DFT results

When unstrained WSe2 (P63/mmc) is measured, the smallest direct gap is 1.69 eV (0 K, reflectance of the A exciton).
Task: estimate the PBE+D3(BJ) result for 2H-WSe2 (+2% biaxial (0001) strain at constant perpendicular cell length).
Answer: calculated minimum vertical band gap 1.343 eV